{"formula": "Ga2PAs", "sg": "P3m1", "xc": "PBE", "cell length a [Å]": 3.964, "lattice parameter c [Å]": 6.536, "density [g/cc]": 4.581, "avg. NN distance r_NN [Å]": 2.415, "average nearest-neighbor distance around P (CN = 4) [Å]": 2.410}
{"formula": "CoRh2O4", "sg": "I41/amd", "case": "antimony on the cobalt site (Sb_Co), 1 in 4", "xc": "PBEsol", "cell length a [Å]": 6.044, "lattice parameter c [Å]": 8.556, "average nearest-neighbor distance at the 4-coordinate dopant site [Å]": 2.133, "ΔV_atom/V_atom [%]": 4.422}
{"formula": "CuPt-ordered GaAlAs2", "sg": "R3m", "case": "Ni substituting for Al, 1 in 7", "xc": "PBEsol", "cell length a [Å]": 3.989, "lattice parameter c [Å]": 19.55, "average nearest-neighbor distance at the 4-coordinate dopant site [Å]": 2.308, "ΔV_atom/V_atom [%]": -1.361}
{"formula": "HfZrO4", "sg": "I41/a", "xc": "PBEsol", "cell length a [Å]": 5.048, "lattice parameter c [Å]": 10.31, "density [g/cc]": 8.438, "avg. NN distance r_NN [Å]": 2.060, "shortest interatomic contact [Å]": 2.056}
{"formula": "BiSbSeTe2", "sg": "R3m", "case": "zinc on the antimony site (Zn_Sb), 1 in 7", "xc": "PBE+D3(BJ)", "cell length a [Å]": 4.211, "lattice parameter c [Å]": 29.31, "average nearest-neighbor distance at the 6-coordinate dopant site [Å]": 2.837, "ΔV_atom/V_atom [%]": -1.751}
{"formula": "Mg2CdZn3O6", "sg": "Cm", "case": "gallium on the zinc site (Ga_Zn) (site 3 of 3), 11.1% Ga", "xc": "PBEsol", "cell length a [Å]": 12.05, "b [Å]": 3.304, "lattice parameter c [Å]": 7.830, "average nearest-neighbor distance at the 4-coordinate dopant site [Å]": 1.887, "ΔV_atom/V_atom [%]": 0.505}
{"formula": "Hf4AlN3", "sg": "P63/mmc", "xc": "PBE", "cell length a [Å]": 3.204, "lattice parameter c [Å]": 24.85}
{"formula": "ZrTiGe2Si2", "sg": "C2", "xc": "r²SCAN", "cell length a [Å]": 5.055, "b [Å]": 8.664, "lattice parameter c [Å]": 5.103, "density [g/cc]": 5.820, "avg. NN distance r_NN [Å]": 2.639, "average nearest-neighbor distance around Zr (CN = 10) [Å]": 2.811}
{"formula": "HfZr2Se6", "sg": "P-3m1", "xc": "PBE+D3(BJ)", "cell length a [Å]": 3.733, "lattice parameter c [Å]": 18.15}
{"formula": "A15 Nb3Pb", "sg": "Pm-3n", "case": "indium on the lead site (In_Pb), 25% In", "xc": "PBE", "cell length a [Å]": 5.356, "average nearest-neighbor distance at the 12-coordinate dopant site [Å]": 2.966, "ΔV_atom/V_atom [%]": -0.639}
{"formula": "Ta2ZrN3", "sg": "P-6m2", "case": "chlorine on the nitrogen site (Cl_N) (site 3 of 4), 5.56% Cl", "xc": "PBEsol", "cell length a [Å]": 2.980, "lattice parameter c [Å]": 17.74, "average nearest-neighbor distance at the 6-coordinate dopant site [Å]": 2.426, "ΔV_atom/V_atom [%]": 2.308}
{"formula": "Si2CGe", "sg": "P3m1", "xc": "PBE", "cell length a [Å]": 3.486, "lattice parameter c [Å]": 11.80}
{"formula": "low cristobalite (SiO2)", "case": "boron on the silicon site (B_Si), 1 in 8", "xc": "PBE", "cell length a [Å]": 4.988, "lattice parameter c [Å]": 6.875, "average nearest-neighbor distance at the 4-coordinate dopant site [Å]": 1.462, "ΔV_atom/V_atom [%]": -5.710}
{"formula": "BiCrS2Br2", "sg": "Pmm2", "xc": "rev-vdW-DF2", "cell length a [Å]": 3.752, "b [Å]": 5.173, "lattice parameter c [Å]": 8.257, "density [g/cc]": 5.024, "avg. NN distance r_NN [Å]": 2.595, "mean layer spacing [Å]": 8.257}
{"formula": "D03 Fe3Ga", "xc": "PBEsol", "cell length a [Å]": 5.697, "density [g/cc]": 8.522, "avg. NN distance r_NN [Å]": 2.467, "shortest interatomic contact [Å]": 2.467, "observed": "a = 5.812 Å"}
{"formula": "LuSi2NbO8", "sg": "I-4m2", "xc": "PBE", "cell length a [Å]": 6.688, "lattice parameter c [Å]": 5.972, "density [g/cc]": 5.619, "avg. NN distance r_NN [Å]": 1.727, "average nearest-neighbor distance around Si (CN = 4) [Å]": 1.642}
{"formula": "Ga2TeS", "sg": "R3m", "xc": "r²SCAN+D3(BJ)", "cell length a [Å]": 3.852, "lattice parameter c [Å]": 24.14, "density [g/cc]": 4.804, "avg. NN distance r_NN [Å]": 2.462, "mean layer spacing [Å]": 8.047}
{"formula": "hexagonal Ge2Sb2Te5", "case": "lead on the antimony site (Pb_Sb), 1 in 8", "xc": "rVV10", "cell length a [Å]": 4.333, "lattice parameter c [Å]": 17.46, "average nearest-neighbor distance at the 6-coordinate dopant site [Å]": 3.232, "ΔV_atom/V_atom [%]": -0.034}
{"formula": "In4PAs2Sb", "sg": "Pmm2", "xc": "PBE", "cell length a [Å]": 4.410, "b [Å]": 8.855, "lattice parameter c [Å]": 6.225, "density [g/cc]": 5.204, "avg. NN distance r_NN [Å]": 2.658, "average nearest-neighbor distance around In (CN = 4) [Å]": 2.706}
{"formula": "CaAgGe", "sg": "P-62m", "case": "indium on the silver site (In_Ag), 16.7% In", "xc": "r²SCAN", "cell length a [Å]": 7.145, "lattice parameter c [Å]": 4.451, "average nearest-neighbor distance at the 12-coordinate dopant site [Å]": 3.156, "ΔV_atom/V_atom [%]": 1.639}
{"formula": "9R Li", "sg": "R-3m", "case": "Y substituting for Li (site 1 of 2), 1 in 48", "xc": "PBEsol", "cell length a [Å]": 3.075, "lattice parameter c [Å]": 22.68, "average nearest-neighbor distance at the 12-coordinate dopant site [Å]": 3.202, "ΔV_atom/V_atom [%]": 1.165}
{"formula": "WMoS2Se2", "sg": "P-6m2", "case": "nitrogen on the sulfur site (N_S), 1 in 8", "xc": "PBE+D3(BJ)", "cell length a [Å]": 3.197, "lattice parameter c [Å]": 12.40, "average nearest-neighbor distance at the 3-coordinate dopant site [Å]": 2.026, "ΔV_atom/V_atom [%]": -1.295}
{"formula": "InGaAl3As5", "sg": "R3m", "case": "zinc on the aluminum site (Zn_Al) (site 3 of 3), 1 in 12", "xc": "PBE", "cell length a [Å]": 4.106, "lattice parameter c [Å]": 50.63, "average nearest-neighbor distance at the 4-coordinate dopant site [Å]": 2.491, "ΔV_atom/V_atom [%]": -0.197}
{"formula": "Ti3Ni3Al2", "sg": "Pm", "xc": "PBEsol", "cell length a [Å]": 5.060, "b [Å]": 4.170, "lattice parameter c [Å]": 5.301, "lattice parameter β (conventional cell) [degrees]": 108.2}
{"formula": "Al5InP3As3", "sg": "Cm", "xc": "PBEsol", "cell length a [Å]": 6.899, "b [Å]": 11.95, "lattice parameter c [Å]": 6.911, "lattice parameter β (conventional cell) [degrees]": 109.4}
{"formula": "Zn3P2", "sg": "Ia-3", "case": "sulfur on the phosphorus site (S_P) (site 1 of 2), 1 in 16", "xc": "r²SCAN", "cell length a [Å]": 11.36, "average nearest-neighbor distance at the 6-coordinate dopant site [Å]": 2.566, "ΔV_atom/V_atom [%]": 0.568}
{"formula": "LiNH2O3", "sg": "P21/c", "xc": "rev-vdW-DF2", "cell length a [Å]": 3.289, "b [Å]": 14.17, "lattice parameter c [Å]": 6.437, "density [g/cc]": 1.660, "avg. NN distance r_NN [Å]": 1.257, "lattice parameter β (conventional cell) [degrees]": 108.8, "observed": "a = 3.339, b = 14.298, c = 6.396 Å (295 K, diffraction, on the paper's own axes); LiNH2O3 (phase not stated): density = 1.615 g/cm³ (273 K)"}
{"formula": "GaP", "sg": "P3m1", "xc": "PBE", "cell length a [Å]": 3.882, "lattice parameter c [Å]": 6.390}
{"formula": "Hf5S6Se4", "sg": "P3m1", "case": "yttrium on the hafnium site (Y_Hf) (site 4 of 5), 1 in 15", "xc": "PBE+D3(BJ)", "cell length a [Å]": 3.670, "lattice parameter c [Å]": 29.20, "average nearest-neighbor distance at the 6-coordinate dopant site [Å]": 2.679, "ΔV_atom/V_atom [%]": 0.101}
{"formula": "BaSr2Ti3O9", "sg": "P-3m1", "case": "vanadium on the titanium site (site 2 of 2), 1 in 6", "xc": "PBEsol", "cell length a [Å]": 5.524, "lattice parameter c [Å]": 6.763, "average nearest-neighbor distance at the 6-coordinate dopant site [Å]": 1.913, "ΔV_atom/V_atom [%]": -0.985}
{"formula": "Ge3Si3N8", "sg": "R-3m", "case": "gallium on the germanium site (Ga_Ge), 1 in 6", "xc": "PBE", "cell length a [Å]": 5.696, "lattice parameter c [Å]": 14.03, "average nearest-neighbor distance at the 6-coordinate dopant site [Å]": 2.038, "ΔV_atom/V_atom [%]": 0.460}
{"formula": "Ta2TiC3", "sg": "Immm", "xc": "PBE", "cell length a [Å]": 3.136, "b [Å]": 4.437, "lattice parameter c [Å]": 9.406, "density [g/cc]": 11.31, "avg. NN distance r_NN [Å]": 2.204, "shortest interatomic contact [Å]": 2.202}